DFT results

With GGA-PBEsol, we obtain for Co₂AuAgSr₂Si₄ (No. 21) a magnetic moment of 0.22 μB per atom.
With PET-OMAD-S (machine-learned potential), we obtain for GaAl₃Zn₄Ca₂ (No. 21) a transverse speed of sound in a polycrystal of 2.932 km/s and an elastic Debye temperature of 366.1 K.
Calculations on GaAu₂Mn (No. 225) (+2.4% [110] uniaxial strain) with HSE yield a magnetic moment of 1.12 μB per atom.
Calculations on WNb₂ (No. 139) with PBEsol+DMFT yield a largest lasting moment of a d shell in the paramagnet of 0.000 μB, a largest instantaneous moment of a d shell of 1.723 μB and a mass enhancement of the quasiparticles of 1.065.
With GGA-PBEsol, we obtain for Al₃InN₂As₂ (No. 156) a formation energy of -0.39 eV per atom.
Calculations on AlB2PAs2 (Imm2) (+2.4% uniaxial strain along [010]) with r²SCAN yield a lowest optical phonon at the zone centre (negative if imaginary) of 158.8 cm⁻¹, a mean lattice thermal conductivity at 300 K of 100.2 W/(m K) and a mean lattice thermal conductivity at 300 K with a single isotope of each element of 101.3 W/(m K).
With PBE0, we obtain for PbCaO₃ (No. 148) (lattice parameters set to CaSnO₃ values) a calculated band gap of 4.16 eV.
Calculations on MgBeZn2Se4 (R3m) with GGA-PBEsol (remark: without LO-TO splitting) yield a highest zone-center phonon of 524 cm⁻¹.
With GGA-PBEsol, we obtain for Au₃Pt (No. 12) ((001) plane strained biaxially by -1.2%) (remark: without LO-TO splitting) a highest zone-center phonon of 175 cm⁻¹.
Calculations on Zr₄Si₂CN (No. 164) (lattice parameters set to Ti₄Si₂CN values) with GGA-PBEsol yield a lowest optical phonon at the zone centre (negative if imaginary) of 118.7 cm⁻¹.
With LDA, we obtain for CsCl-type ZnLu a volume of 19.3 Å³ per atom. Experimentally, it has a volume of 21.27 Å³/atom (diffraction).
With LDA, we obtain for TiP₂O₆F₂ (No. 147) a lowest optical phonon at the zone centre (negative if imaginary) of 98.14 cm⁻¹.
With r²SCAN+rVV10, we obtain for NiHfSi₂ (No. 31) a volume of 13.8 Å³ per atom.
With GGA-PBEsol, we obtain for ZrHfLu₂N₂O₄ (No. 5) a calculated band gap of 2.46 eV.
With GGA-PBEsol, we obtain for Ga₂InBAs₄ (No. 25) (remark: doubtful: the gap is so narrow that the bands may be crossed or inverted) a calculated band gap of 0.04 eV.
With HSE12s, we obtain for LiAgIn2Se3S (P1) a bulk modulus of 42 GPa.
With r²SCAN, we obtain for Ge₂Sn₂SSe₃ (No. 25) (remark: without LO-TO splitting) a highest zone-center phonon of 227 cm⁻¹.
Calculations on cubic BaFeO3 (Pm-3m) (-1.2% biaxial strain in the (111) plane) with r²SCAN+SOC yield a density of states within about 0.2 eV of the Fermi level of 0.144 states/eV per atom, a largest spin moment on one atom of 3.425 μB and a largest orbital moment on one atom, in size of 0.016 μB.
Calculations on CaNa₄Sb₂ (No. 166) with GGA-PBEsol yield an elastic Debye temperature of 232.3 K.
Calculations on RbGeO₆I (No. 149) with LAK yield a formation energy of -1.28 eV per atom.
Calculations on Al4AsSb3 (Pmm2) with LDA yield a transverse speed of sound in a polycrystal of 2.846 km/s and an elastic Debye temperature of 314.8 K.
With PET-OMAD-S (machine-learned potential), we obtain for Hg₈Se₃Te₅ (No. 156) a shear modulus (Hill average) of 11.71 GPa, a Young's modulus (Hill average) of 32.22 GPa, an elastic constant C11 of 58.86 GPa, an elastic constant C12 of 38.68 GPa, an elastic constant C13 of 30.21 GPa and an elastic constant C33 of 71.89 GPa.
Calculations on Ti₂NSb (No. 160) with GGA-PBEsol yield a phonon-limited resistivity at 300 K of 18.7 μΩ cm.
Calculations on Ba4Li3AgP4 (Imm2) with AM05 yield a calculated band gap of 0.74 eV.
With HSE, we obtain for Al₃GaAs₃Sb (No. 8) ((100) plane strained biaxially by -1.5%) (remark: without LO-TO splitting) a highest zone-center phonon of 370 cm⁻¹.
With LDA, we obtain for AgIn2 (Fm-3m) a formation energy of -0.07 eV per atom.
With HSE, we obtain for CaSr₂BaSe₄ (No. 10) a formation energy of -2.22 eV per atom.
Calculations on Zn₂LiRu (No. 123) with r²SCAN+SOC yield a volume of 13.2 Å³ per atom.
Calculations on Zn₄BeS₄Te (No. 160) with r²SCAN yield a density of 4.321 g/cm³, a mean distance to the nearest neighbour of 2.294 Å, a lattice constant a of 3.847 Å, a lattice constant c of 47.35 Å and a mean distance from the Be site to its 4 nearest neighbours of 2.247 Å.
With DD-r²SCANH, we obtain for Rb2SBr6 (Fm-3m) a calculated smallest direct gap of 3.287 eV.
With GGA-PBEsol, we obtain for In₂AlY₃O₉ (No. 9) a volume of 13.0 Å³ per atom.
With r²SCAN+SOC, we obtain for Mg2Y2LuIn (P-3m1) (+1.5% biaxial strain in the (0001) plane, other dimensions held) a density of states within about 0.2 eV of the Fermi level of 0.731 states/eV per atom, an energy relative to the unstrained cell of 5.215 meV/atom and a mean in-plane stress, positive in tension of 2.027 GPa.